First-principles data

GFN1-xTB (tight binding) gives ordered Ge₀.₁₂₅Si₀.₈₇₅ (Pmm2) (pressure: 1 GPa) a cell volume per atom of 22.0 Å^3/atom.
GGA-PBE predicts that C3 Ge1 Si3 Sn1 (P3m1) ((112̄0)-plane biaxial strain: -1.2%) has a lattice strain Δd/d_0 of the (112̄0) planes of 0.753 %.
r²SCAN gives As2 Ge2 S1 Te4 (Cm) (same cell size and shape as Ge₂In₂STe₄) a DOS within ~0.2 eV of E_F of 0.127 states/eV per atom.
TPSS predicts that WFe (Cmmm) (+2% uniaxial strain along [001]) has a magnetization M of 0.00 μ_B/atom.
PBE+D3(BJ) predicts that Ag4ClI3 (P3m1) has an average electron effective mass of 0.23 m0.
r²SCAN gives Li1 Sc1 Se2 (Imma) an average electron effective mass of 0.44 m0.
DFT-LDA predicts that Si2 Ta1 Ti1 (Cmmm) has a cell volume per atom of 14.6 Å^3/atom.
PBE+D3(BJ) predicts that ordered In₀.₅Ga₀.₅Se (P3m1) has a unit cell dimension a of 3.892 Å, a c of 32.75 Å, a mass density of 5.293 g cm⁻³ and an average distance from each atom to its closest neighbor of 2.563 Å.
GGA-PBE gives Cd7 S5 Se2 (R3m) ((0001)-plane biaxial strain: -4.5%) a calculated lowest direct band-gap energy E_dir of 0.337 eV.
HSE gives a freestanding sheet of S1 Se1 V1 (same cell size and shape as MoSSe) a magnetization M of 0.33 μ_B/atom.
PBE+D3(BJ) gives Mo1 Se8 Ta2 W1 (Pmm2) ((010)-plane biaxial strain: +1.2%) a strain-induced change in total energy of 3.417 meV per atom and a mean in-plane normal stress in the tension-positive convention of 2.293 GPa.
DFT-LDA gives 4H-SiC (initial symmetry P63mc) a calculated lowest direct band-gap energy E_dir of 3.322 eV. As measured, SiC (3C, F-43m) has a smallest direct gap of 6.0 eV (298 K).
HSEsol predicts that ordered Sc₀.₅In₀.₅N (P3m1) has a calculated VBM–CBM gap of 2.21 eV.
HSE predicts that O6 Pb2 Ti1 Zr1 (P4/mmm) has a calculated VBM–CBM gap of 3.56 eV.
PET-OMat-S (machine-learned potential) gives Ag2 Ge1 Ni1 O4 (Pmm2) (remark: doubtful: it relaxed to a cell whose proportions differ from the given one's by over 8%) a polycrystalline shear modulus in the Voigt-Reuss-Hill approximation of 46.52 GPa and a polycrystalline Young's modulus (Hill) of 122.9 GPa.
revPBE+D3(BJ) gives theta-Al₂O₃ (C2/m) a hole effective mass (harmonic mean over directions) of 3.773 m0.
MACE-MPA-0 (machine-learned potential) gives Ba1 O6 Sr1 Ti2 (I4mm) ((001)-plane biaxial strain: +1.2%) a strain-induced change in total energy of 3.139 meV per atom and a mean in-plane normal stress in the tension-positive convention of 3.265 GPa.
rev-vdW-DF2 predicts that Ge1 Sc4 Te7 (P3̄m1) has a mass density of 5.429 g cm⁻³, an average distance from each atom to its closest neighbor of 2.887 Å, a unit cell dimension a of 4.129 Å, a c of 23.73 Å and a mean Sc-site bond distance (CN = 6) of 2.942 Å.
GGA-PBE predicts that cubic NiO (pressure: 10 GPa) (remark: doubtful) has a cell volume per atom of 8.6 Å^3/atom. Measurements on NiO (Fm-3m) at ambient pressure find a volume of 9.11 Å³/atom (diffraction).
r²SCAN gives Al1 Ga2 In2 Sb5 (Imm2) (remark: doubtful: it includes the strain energy of another functional's geometry) a ΔE_f of -0.22 eV atom⁻¹.
PET-MAD-S 1.6 (machine-learned potential) gives C5 Nb1 Ta2 V2 (Cm) a ΔE_f of -0.65 eV atom⁻¹.
HSE06@PBE gives NaCl-type LiH a calculated VBM–CBM gap of 3.97 eV.
PET-MAD-S 1.6 (machine-learned potential) gives gray antimony (Sb) a cell volume per atom of 31.7 Å^3/atom. When it is measured, the volume is 30.20 Å³/atom (diffraction).
GLLB-SC gives ordered In₀.₈Al₀.₂P (Imm2) (pressure: 8 GPa) (remark: doubtful) an average electron effective mass of 0.41 m0.
GGA-PBE gives Ga1 P2 Rb3 (C2/c) a mass density of 2.549 g cm⁻³, an average distance from each atom to its closest neighbor of 2.817 Å, a unit cell dimension a of 13.62 Å, a lattice parameter b of 9.266 Å, a c of 8.313 Å and an angle between the a and c axes of the conventional cell of 105.4 degrees.
PBE+U gives Gd2 Ru3 Si5 (Ibam) a cell volume per atom of 16.6 Å^3/atom.
GGA-PBEsol predicts that B1 PbTe (+2.4% strain applied along the [001] axis) has a cell volume per atom of 34.1 Å^3/atom. When unstrained PbTe (Fm-3m) is measured, the volume is 33.36 Å³/atom (120 K, diffraction).
RPBE predicts that Fe1 Mn3 Ni12 (P4/mmm) ((001)-plane biaxial strain: +4.5%, cell clamped out of plane) has a DOS within ~0.4 eV of E_F of 0.891 states/eV per atom, a spin polarisation near the Fermi level of -17.59 % and a highest spin magnetic moment among all atomic sites of 3.428 Bohr magnetons.
GGA-PBEsol gives W3MoO12 (P4) (-2.4% biaxial strain in the (100) plane) a strain-induced change in total energy of 11.15 meV per atom and a mean in-plane normal stress in the tension-positive convention of -5.612 GPa.
GGA-PBE predicts that ordered TiS₁.₇₅Se₀.₂₅ (R3m) has a cell volume per atom of 20.2 Å^3/atom.
r²SCAN gives Ga1 In1 O6 Y2 (P6̄m2) an average electron effective mass of 0.41 m0.
MACE-MPA-0 (machine-learned potential) gives K1 Mg1 N2 Y1 (P4̄m2) (pressure: 2 GPa) a cell volume per atom of 20.3 Å^3/atom.